compound	space group	system	measured	functional	remark	result
AsTeBr	P6_3mc, hexagonal	-	-	rev-vdW-DF2	-	volume 29 A^3/atom
ordered PtI0.5Br1.5	P1, triclinic	-	-	r²SCAN	-	me* 1.23 m_e
LiTiPdGa	F-43m	-	-	SOGGA	-	calculated energy band gap 0.9 eV
RbCd5	P6/mmm, hexagonal	constrained to the RbAu5 lattice	-	GGA-PBEsol	-	e-ph resistivity at 300 K (I ∥ ab) 30.36 uOhm cm; 300 K lattice-scattering resistivity along c 11.48 uOhm cm; λep 0.590; electronic mean free path at T = 300 K 7.606 nm
ordered ZnS0.25Te0.75	I-42m, tetragonal	-	-	r²SCAN	-	lattice parameter a 5.938 Å; unit-cell edge length c 11.83 Å; crystal density 5.387 g/cm³; nearest-neighbor distance averaged over all atoms 2.472 Å; mean interatomic distance between zinc and its 4 nearest neighbouring atoms 2.573 Å
RbYS2	R-3m, rhombohedral	constrained to the CsYS2 lattice	RbYS2 (R-3m): optical gap = 4.04 eV (at room temperature, from photoluminescence excitation spectra, on an Eu-doped single crystal)	HSE	-	calculated energy band gap 3.3 eV
BaSrAu2P2	P-3m1	on the lattice of BaSrAg2P2	-	HSE	-	lowest optical phonon frequency at Γ (imaginary shown as negative) 52.66 cm⁻¹
Ni3AgN	Pm-3m, cubic	ε_biax = -1.5% in the (001) plane	-	r²SCAN	-	electronic density of states near the Fermi level (within about 0.2 eV) 0.695 states/eV per atom; near-EF spin polarization -49.04 %; largest local magnetic moment (spin contribution) 0.364 μB; strain energy per atom 5.611 meV/atom; ⟨σ∥⟩ (tension positive) -5.668 GPa
ordered AlP0.75As0.25	P3m1, trigonal	-	-	HSE	-	lowest optical phonon frequency at Γ (imaginary shown as negative) 72.22 cm⁻¹
Sc4BiAs2Te	Cmmm, orthorhombic	-	-	r²SCAN	-	formation energy -1.3 eV/atom
ordered In0.25Ga0.75As0.25Sb0.75	R3m, rhombohedral	ε_biax = -3% in the (0001) plane	-	PET-OMat-S (machine-learned potential)	-	strain energy per atom 16.38 meV/atom; ⟨σ∥⟩ (tension positive) -2.984 GPa
Li4CuNBrCl	Imm2, orthorhombic	-	-	PET-OMat-S (machine-learned potential)	-	formation energy -1.1 eV/atom
ZrC2	P6/mmm, hexagonal	-	-	GGA-PBEsol	-	calculated energy band gap 0.0 eV
ordered Cs0.25K0.25Rb0.5LiTe	I4mm, tetragonal	-	-	AM05	-	calculated energy band gap 2.3 eV
VCr3	Fm-3m, cubic	-	-	vdW-DF3-opt2	-	volume 12 A^3/atom
lanthanum dititanate	C2/m, monoclinic	-	La2Ti2O7 (P21): density = 5.6 g/cm³	r²SCAN	-	lattice parameter a 7.475 Å; unit-cell parameter b 9.589 Å; unit-cell edge length c 5.164 Å; crystal density 4.441 g/cm³; nearest-neighbor distance averaged over all atoms 1.926 Å; lattice parameter β (conventional cell) 101.2 °
Zn3Cd2In2S8	F222, orthorhombic	ε_biax = -1.2% in the (001) plane	-	HSEsol	-	volume 22 A^3/atom
LiSO3F	C2/m	-0.75% biaxial strain in the (001) plane	-	r2SCAN+D3(BJ)	without LO-TO splitting	maximum zone-center phonon frequency (no LO-TO splitting) 1343 cm⁻¹
ordered ZnS0.6Se0.2Te0.2	Imm2, orthorhombic	-	-	GGA-PBEsol	-	lowest optical phonon frequency at Γ (imaginary shown as negative) 47.47 cm⁻¹
ZrVW4	F-43m, cubic	-	-	HSE	doubtful: it includes the strain energy of another functional's geometry	formation energy 0.2 eV/atom
Ti3TaZn2	P-3m1, trigonal	-	-	optPBE-vdW	-	electronic density of states near the Fermi level (within about 0.2 eV) 1.314 states/eV per atom
ordered CsCuClI0.5Br0.5	Amm2, orthorhombic	-	-	DD-RSH-CAM	-	calculated energy band gap 5.3 eV
Al2STe2	Imm2, orthorhombic	constrained to the Ga2STe2 lattice	-	HSE	-	calculated energy band gap 3.3 eV
IrRuGe4	P4/mmm, tetragonal	-	-	BLYP	doubtful: it includes the strain energy of another functional's geometry	formation energy 0.0 eV/atom
Sr4H5F3	P-43m, cubic	-	-	GGA-PBEsol	-	orientationally averaged effective hole mass (harmonic average) 0.999 m_e; GH 29.82 GPa; Young's modulus (Voigt–Reuss–Hill average) 74.65 GPa; highest zone-center phonon frequency of the computed cell 951.9 cm⁻¹; formation energy referenced to the Fm-3m phases of SrF2 and SrH2 1.327 meV/atom; Poisson's ratio from the Hill-averaged bulk and shear moduli 0.252
RbMgScCl6	P312, trigonal	-	-	GGA-PBEsol	-	GH 7.76 GPa; Young's modulus (Voigt–Reuss–Hill average) 20.30 GPa; elastic modulus C11 37.66 GPa; elastic modulus C12 16.25 GPa; elastic modulus C13 11.60 GPa
LaBiO4	C2/c, monoclinic	-	-	GGA-PBEsol	-	volume 15 A^3/atom
HfTa2Pt2S10	C2/m, monoclinic	ε_biax = +1.5% in the (100) plane	-	r2SCAN+D3(BJ)	without LO-TO splitting	maximum zone-center phonon frequency (no LO-TO splitting) 374 cm⁻¹
Hf2NbSb	P4/mmm, tetragonal	-	-	HISS	-	lowest optical phonon frequency at Γ (imaginary shown as negative) 103.9 cm⁻¹
LiLa2AuO2Se2	P-4m2	-	-	MACE-MPA-0 (machine-learned potential)	-	compression modulus 68 GPa
FeIr2Cd3	P4/mmm, tetragonal	-	-	GGA-PBEsol	not the ground state	formation energy 0.4 eV/atom
Y2TiNiCu2Al3	Amm2, orthorhombic	-	-	r²SCAN	-	λep 0.740; electronic mean free path at T = 300 K 2.117 nm